Task: estimate the r2SCAN+SOC result for a Sn_{Nb} center in NbAu₂ in P6/mmm (1 in 9) (remark: doubtful: it includes the strain energy of another functional's geometry).
Answer: substitution energy 1.55 eV

Task: estimate the vdW-DF-C09 result for Zn3CdGe4N8 in P1.
Answer: calculated band gap 1.77 eV

Task: estimate the DFT (LDA) result for an Ag_{Al} center in RuAl₂ in I4/mmm (1 in 18) (remark: doubtful: it includes the strain energy of another functional's geometry).
Answer: substitution energy 1.81 eV

When undoped Mg3N2 (Ia-3) is measured, the band gap is 2.8 eV.
Task: estimate the PBEsol+D3(BJ) result for Se substituting for N (site 1 of 2) in Mg3N2 in Ia-3 (1 in 16).
Answer: calculated widest gap near the Fermi level 1.458 eV and calculated gap between filled and empty levels 0.000 eV

Q: What does TM give for In₂Ga₆AsPBi₆ in Imm2 (remark: doubtful: it includes the strain energy of another functional's geometry)?
A: The energy of mixing from InGa3AsBi3 and InGa3PBi3 in the Amm2 structure is 0.282 meV/atom.

Task: estimate the PET-OMAD-S (machine-learned potential) result for Ag₂B₂SSe₃ in P1.
Answer: formation energy -0.13 eV per atom

Task: estimate the DFT-r2SCAN result for a V_{Ta}[0] center in TaIrCu₄ in F4̄3m (24-atom cell).
Answer: mean outward shift of the defect site's first shell of neighbours 0.012 Å and largest shift of a host atom 0.158 Å

Q: What does HSEsol give for stannite-type Cu₂CdGeTe₄?
A: The calculated gap between filled and empty levels is 0.725 eV.

Q: What does AM05 give for a Bi_{Sb} center in Sr₃BSbO₃ in P6₃/mmc (1 in 6) (remark: doubtful: it includes the strain energy of another functional's geometry)?
A: The substitution energy is 0.33 eV.

Q: What does HISS give for the (11-20) surface of YCo2Zn in R3m (4.0 Å film)?
A: The net magnetic moment is 0.75 μB per atom.

Q: What does PET-OMAD-S (machine-learned potential) give for GaGe₃C₃N in Pm?
A: The bulk modulus is 175 GPa.

Q: What does DFT-HSE06 give for a Li_{Mo} center in TaMoN in P4/nmm (12.5% Li)?
A: The density of states within about 0.4 eV of the Fermi level is 0.258 states/eV per atom.

Q: What does vdW-DF3-opt1 give for a V_{Ge}[0] center (site 1 of 7) in Ge₇S₂Te₅ in Cm (56-atom cell)?
A: The calculated widest gap near the Fermi level is 0.431 eV and the calculated gap between filled and empty levels is 0.000 eV.

Q: What does DFT-r2SCAN give for Co substituting for Ni in MgIrNiGa in F-43m (1 in 8)?
A: The density of states within about 0.4 eV of the Fermi level is 0.362 states/eV per atom.

Q: What does DFT-HSE06 give for the (100) surface of BaCo₂Ga₅ in Immm (8.1 Å film) (remark: doubtful: it includes the strain energy of another functional's geometry)?
A: The surface energy is 1.14 J/m².

Q: What does vdW-DF2 give for Ca4Rh4SnSi2GeN4 in Pm (remark: doubtful: it includes the strain energy of another functional's geometry)?
A: The formation energy is -0.78 eV per atom.

Task: estimate the r2SCAN+D3(BJ) result for a two-dimensional crystal of Ta₂W₂S₇Se in Cm (2 layers).
Answer: cleavage energy 0.49 J/m²

Q: What does HSE06+D3(BJ) give for Zn substituting for Ni in O1-NiO2 in P-3m1 (5.56% Zn)?
A: The calculated gap between filled and empty levels is 1.101 eV, the net spin moment of the cell is 2 μB and the largest spin moment on one atom is 0.323 μB.

Q: What does DFT-r2SCAN give for Zr₂Pt₃Se₁₀ in P3̄m1?
A: The density of states within about 0.4 eV of the Fermi level is 0.131 states/eV per atom.

Q: What does r2SCAN+rVV10 give for an As_{Te} center (site 3 of 8) in ordered Cd₀.₈₇₅Zn₀.₁₂₅Te in P3m1 (1 in 24)?
A: The substitution energy is 1.60 eV.

Q: What does DFT (LDA) give for the (100) surface of TlHgCl₃ in Pnma (9.1 Å film)?
A: The ionization potential is 6.93 eV.

Task: estimate the DFT-r2SCAN result for LaPtSbO6 in P312.
Answer: lattice constant a 5.274 Å and lattice constant c 5.214 Å

Q: What does DFT-HSE06 give for the (001) surface of rubidium pentafluoroantimonate(III) in Cmcm (6.8 Å film)?
A: The surface energy is 0.20 J/m².

Task: estimate the TM result for an I_{Te} center (site 3 of 4) in Cd₂ZnSeTe₂ in P3m1 (1 in 16) (remark: doubtful: it includes the strain energy of another functional's geometry).
Answer: substitution energy 0.64 eV

Q: What does r2SCAN+rVV10 give for the (001) surface of Ta₃Zn₂N in P4₁32 (5.2 Å film)?
A: The electron affinity is 3.93 eV.

Q: What does SevenNet-0 (machine-learned potential) give for the (101̄1) surface of Nb₇Rh₆ in R3̄m (8.9 Å film)?
A: The surface energy is 2.10 J/m².

Task: estimate the DFT-PBEsol result for AgCu4Zn5 in P4/mmm (remark: without LO-TO splitting).
Answer: highest zone-center phonon frequency 215 cm⁻¹

Task: estimate the SG4 result for Sr₂Zn₂HgAl in P6̄m2 (remark: doubtful: the cell and its end members may not have kept one structure).
Answer: energy of mixing from Sr2Zn3Al and Sr2Hg3Al in the P-6m2 structure -6.524 meV/atom

Task: estimate the DFT-HSE06 result for a neutral S vacancy (site 2 of 8) in a sheet of TiMo4S8Se2 (30-atom cell).
Answer: calculated gap between filled and empty levels 0.235 eV

Q: What does PET-OMat-S+D3(BJ) (machine-learned potential) give for ordered Cs₀.₈₇₅Na₀.₁₂₅Te in Cm?
A: The formation energy is -0.84 eV per atom.

Q: What does DFT-PBEsol give for BiNbO4 in C2/c?
A: The hole mass (harmonic mean over directions) is 0.690 m_e, the shear modulus (Hill average) is 55.83 GPa, the Young's modulus (Hill average) is 148.4 GPa, the Poisson's ratio (Hill average) is 0.329 and the longitudinal speed of sound in a polycrystal is 5.307 km/s.

Q: What does TM give for a sheet of Hf2ZrSnS8 in Pm (1 layer)?
A: The ionization potential is 6.59 eV.